First-principles data

Q: What does r²SCAN+rVV10 give for NaGaPo2 [I4/mcm]?
A: The field gradient Vzz (Ga) is -0.30 ×10²¹ V/m².

Task: estimate the r²SCAN + SOC result for Nb2VFe [P4/mmm].
Answer: magnetic anisotropy constant 0.088 MJ/m³ and magnetic anisotropy energy 0.033 meV per magnetic atom

Q: What does HSE06 + SOC give for valence-band holes in hexagonal MoTe2 (molybdenum ditelluride) [P-6m2]?
A: The highest power factor over relaxation time (300 K) is 8.1 ×10¹⁰ W/(m K² s), the highest power factor over relaxation time (600 K) is 20 ×10¹⁰ W/(m K² s) and the highest power factor over relaxation time (900 K) is 37 ×10¹⁰ W/(m K² s).

Task: estimate the r²SCAN+rVV10 result for orthorhombic Ga3In2As3S3 [Pmm2].
Answer: rms displacement along one axis at 298 K (In) 0.114 Å, rms displacement along one axis at 298 K (Ga) 0.102 Å, rms displacement along one axis at 298 K (As) 0.096 Å and rms displacement along one axis at 298 K (S) 0.131 Å

Q: What does r²SCAN with HSE06's shift give for glassy Se-Sb (37 at.% Sb, balance Se)?
A: The computed Tauc gap is 1.465 eV and the refractive index at 1550 nm is 3.163.

Q: What does HSE06 + SOC give for n-type carriers in triclinic CaS2O7 (calcium pyrosulfate) [P-1]?
A: The Seebeck coefficient at 300 K (doping 1e+21 per cm³) is -20 μV/K.

Q: What does r²SCAN+rVV10 give for monoclinic AuBaSe3 [P21/m]?
A: The quadrupole coupling size (Au) is 372 MHz and the highest NQR line (Au) is 205 MHz.

Q: What does r2SCAN give for tetragonal Au2Pd2V [I4/mmm]?
A: The field gradient Vzz (Au) is 2.58 ×10²¹ V/m², the field gradient's asymmetry (Au) is 0.20, the quadrupole coupling size (Au) is 34.2 MHz and the highest NQR line (Au) is 17.2 MHz.

Q: What does DD-RSH-CAM give for a Cu-for-Si substitution in zinc blende Ge0.5Si0.5?
A: The transition level above valence band (0/-1) is 0.41 eV, the transition level below conduction band (0/-1) is 0.59 eV, the transition level above valence band (-1/-2) is 0.82 eV and the transition level below conduction band (-1/-2) is 0.19 eV.

Q: What does HSE06 give for interstitial Cl in zinc-blende GaAs [F-43m]?
A: The transition level above valence band (+1/-1) is 1.00 eV and the transition level below conduction band (+1/-1) is 0.35 eV.

Q: What does r2SCAN give for tetragonal Au9AgMn2 [P4/mmm]?
A: The field gradient's asymmetry (Mn) is 0.42.

Task: estimate the r2SCAN result for Au-197 Mossbauer data on monoclinic AuRhLa [P21/c].
Answer: quadrupole splitting (Au) 2.78 mm/s, field gradient Vzz (Au) 24.3 ×10²¹ V/m² and field gradient's asymmetry (Au) 0.69

Task: estimate the r2SCAN result for the 197Au Mössbauer spectrum of NiAuAs4 [P21/c].
Answer: quadrupole splitting (Au) 0.32 mm/s, field gradient Vzz (Au) 2.94 ×10²¹ V/m² and field gradient's asymmetry (Au) 0.30

Task: estimate the r2SCAN result for tetragonal Ga2ZnCa5 [I4/mcm].
Answer: field gradient Vzz (Zn) 0.07 ×10²¹ V/m², field gradient's asymmetry (Zn) 0.00, quadrupole coupling size (Zn) 0.219 MHz, highest NQR line (Zn) 0.066 MHz and field gradient's asymmetry (Ga) 0.26

Task: estimate the r2SCAN result for hexagonal Sn3AlSc5 [P63/mcm].
Answer: bulk modulus 77 GPa

Task: estimate the r²SCAN with HSE06 band edges result for a C-for-O substitution in tetragonal terbium phosphate (remark: further charges may be stable; 4f levels left out).
Answer: transition level above valence band (+4/+2) 1.19 eV

Q: What does r²SCAN with HSE06 band edges give for O on N's site in YAl3N4 [Cm] (site 2a at 0.57 0 0.27, in the growth that favours it most) (remark: further charges may be stable)?
A: The formation energy with Fermi level in mid gap is -0.66 eV.

Q: What does r2SCAN give for Ir-193 Mossbauer data on orthorhombic IrNb2Ti3 [Cmmm]?
A: The quadrupole splitting (Ir) is -0.73 mm/s, the field gradient Vzz (Ir) is -4.71 ×10²¹ V/m² and the field gradient's asymmetry (Ir) is 0.10.

Task: estimate the r²SCAN with HSE06 band edges result for an Al-for-Hf substitution in triclinic ordered Hf0.875Zr0.125O2 [P1] (Wyckoff 1a (0.53, 0.03, 0.56), at the chemical potential limit that most favors the defect).
Answer: formation energy with Fermi level in mid gap 0.76 eV

Q: What does r²SCAN+rVV10 give for CuS (0001) [P63/mmc] deposited on CdS (110) [F-43m] (remark: this method failed a lab check: work of separation)?
A: The work of separation is 0.41 J/m².

Q: What does r2SCAN give for orthorhombic NbO(PO4) (niobium oxyphosphate) [Pna21] (calculated at 300 K)?
A: The frequency below which heat is carried (50%) is 158 cm-1.

Q: What does HSE06 + SOC give for In0.125Ga0.875As0.875Sb0.125/GaAs on GaAs(001)?
A: The electron barrier from the first layer into the second is 0.116 eV.

Task: estimate the r²SCAN+rVV10 result for Au-197 Mossbauer data on orthorhombic SnInAuSe3 [Cmcm].
Answer: quadrupole splitting (Au) -3.82 mm/s, field gradient Vzz (Au) -35.9 ×10²¹ V/m² and field gradient's asymmetry (Au) 0.10

Task: estimate the G₀W₀@HSE06 result for tetragonal K2CeP2O8 [I41/amd] (r2SCAN-optimized structure).
Answer: computed least direct gap 4.43 eV
Measurements on K2CeP2O8 (P21/c) find a band gap of 2.46 eV (optical absorption).

Q: What does r²SCAN with HSE06 band edges give for a vanadium-for-Zr substitution in orthorhombic Ag2ZrSe2O6F2 [Cmce]?
A: The zero phonon line (electron capture at charge 0) is 2.18 eV, the relaxation energy (electron capture at charge 0) is 1.12 eV, the mean phonon energy (electron capture at charge 0) is 56 meV, the classical barrier to nonradiative capture (electron capture at charge 0) is 0.25 eV, the emission peak if radiative (electron capture at charge 0) is 1.06 eV and the emission width at 300 K (electron capture at charge 0) is 0.66 eV.

Task: estimate the r²SCAN+rVV10 result for Ag2Te2Se3 [P-1].
Answer: daylight through a 10 nm film 32 %

Q: What does r²SCAN+rVV10 with HSE06 band edges give for 1L-BiClTe/1L-WSeTe?
A: The electron barrier from the lower sheet into the upper is -1.327 eV.

Q: What does r²SCAN + SOC give for tetragonal MnTiYSi2 [I-4m2]?
A: The magnetic anisotropy constant is 0.18 MJ/m³.

Q: What does r2SCAN give for monoclinic GaAg2Ba2 [C2/m]?
A: The energy of formation is -0.30 eV/atom.

Q: What does r2SCAN give for monoclinic Pt2Rh5Ni5 [C2/m]?
A: The field gradient Vzz (Pt) is 1.29 ×10²¹ V/m² and the field gradient's asymmetry (Pt) is 0.78.

Task: estimate the r²SCAN+rVV10 result for monoclinic IrBiF8 [P21/m].
Answer: quadrupole coupling size (Ir) 664 MHz and highest NQR line (Ir) 332 MHz

Q: What does HSE06 + SOC give for valence-band holes in triclinic LiH2C5O4 [P-1] (remark: The holes are so heavy that they may hop rather than move in bands, which the calculation assumes)?
A: The Seebeck coefficient at 300 K (doping 1e+18 per cm³) is 739 μV/K, the Seebeck coefficient at 300 K (doping 1e+19 per cm³) is 540 μV/K, the Seebeck coefficient at 300 K (doping 1e+20 per cm³) is 342 μV/K and the Seebeck coefficient at 300 K (doping 1e+21 per cm³) is 142 μV/K.